Simulation summary

Formula  Space group  Theory  Result  expt.
spinel CdIn2Se4  Fd-3m  HSE  theoretical minimum direct band gap 1.28 eV  CdIn2Se4 (α, P-42m): smallest direct gap = 1.64 eV (optical absorption)
CsReO4  P213, #198  PBE0  theoretical minimum direct band gap 7.10 eV; ρ_calc 4.34 g/cm^3; energy relative to competing phases 18 meV atom⁻¹  CsReO4 (orthorhombic H0_4, Pnma): density = 4.99 g/cm³
Zn3HfNbN5  P21  r²SCAN  theoretical minimum direct band gap 3.16 eV  -
SiPF7  Pmn21, #31  HSE  theoretical minimum direct band gap 7.83 eV  -
ZrSnSi2Se6  Pc, #7  HSE  theoretical minimum direct band gap 1.78 eV  -
Ca6BiSbN2  Fm-3m  HSE  theoretical minimum direct band gap 1.06 eV  -
KAs8O12(AsF6)  Pmmm, #47  HSE  theoretical minimum direct band gap 5.33 eV; theoretical energy gap including spin-orbit interaction 5.30 eV; ρ_calc 2.97 g/cm^3; energy relative to competing phases 50 meV atom⁻¹  -
KAl3SnP4  P3m1, #156  HSE  theoretical minimum direct band gap 2.33 eV  -
Sn(NH3)ICl  P1, #1  HSE  theoretical minimum direct band gap 3.46 eV  -
Mg7Ge2Bi2  R-3m, #166  HSE  theoretical minimum direct band gap 1.03 eV; theoretical energy gap including spin-orbit interaction 0.17 eV; ρ_calc 4.54 g/cm^3; energy relative to competing phases 3 meV atom⁻¹  -
Ag3Sn2Ge3P6  I-43m, #217  HSE  theoretical minimum direct band gap 0.49 eV  -
KGa5SnAsP5  P3m1  HSE  theoretical minimum direct band gap 1.48 eV; ρ_calc 4.15 g/cm^3; energy relative to competing phases 31 meV atom⁻¹  -
Ca6NbO8  Cmmm, #65  HSE  theoretical minimum direct band gap 1.44 eV  -
Ca2AsF3  P2221, #17  HSE  theoretical minimum direct band gap 1.18 eV  -
Ag2Se  I4132, #214  HSE  theoretical minimum direct band gap 0.57 eV  Ag2Se (β, orthorhombic, P212121): band gap = 0.15 eV (bulk)
Hg3SnO2F6  R-3m, #166  B3LYP  theoretical minimum direct band gap 2.36 eV; theoretical energy gap including spin-orbit interaction 2.34 eV; ρ_calc 7.36 g/cm^3; energy relative to competing phases 64 meV atom⁻¹  -
VO  Cmcm, #63  r2SCAN+U  theoretical minimum direct band gap 2.44 eV  -
Ta2V4O9  P-1, #2  r2SCAN+U  theoretical minimum direct band gap 1.20 eV; theoretical energy gap including spin-orbit interaction 1.14 eV  -
AgGaI4  I-4  DFT-LDA  theoretical minimum direct band gap 2.03 eV  -
Cs4Hg3ZnIn2Al2Te12  C2, #5  HSE  theoretical minimum direct band gap 1.61 eV  -
ZnSn4Te5  P3m1, #156  r2SCAN+rVV10  theoretical minimum direct band gap 0.57 eV  -
RbZnIn2P3  Ama2, #40  HSE  theoretical minimum direct band gap 1.17 eV  -
ZnSi4C3N2  Cmc21, #36  r²SCAN  theoretical minimum direct band gap 3.72 eV  -
B22P4S3  R-3m  HSE  theoretical minimum direct band gap 3.15 eV  -
InAl4BiSb4  P3m1, #156  r2SCANh  theoretical minimum direct band gap 0.64 eV; ρ_calc 4.94 g/cm^3; energy relative to competing phases 29 meV atom⁻¹  -
PbY4Ni3O14  R-3m, #166  r2SCAN+U  theoretical minimum direct band gap 1.11 eV  -
PoO2  Pbca, #61  HSE06+D3  theoretical minimum direct band gap 3.54 eV; theoretical energy gap including spin-orbit interaction 2.74 eV; ρ_calc 9.40 g/cm^3; energy relative to competing phases 30 meV atom⁻¹  PoO2 (Fm-3m): density = 8.9 g/cm³
SrPo2O2(BO3)2  R-3m  HSE  theoretical minimum direct band gap 4.01 eV  -
ScHf4Ir3Pt2Sn2Bi2Te  Imm2, #44  HSE  theoretical minimum direct band gap 0.52 eV  -
La6AgIn3Te14  P3, #143  HSE  theoretical minimum direct band gap 0.95 eV  -
Ba3Al6Ge2O16  C2, #5  HSE  theoretical minimum direct band gap 5.83 eV; theoretical energy gap including spin-orbit interaction 5.75 eV  -
zincblende LiCl  -  HSE  theoretical minimum direct band gap 7.38 eV  LiCl (Fm-3m): band gap = 9.4 eV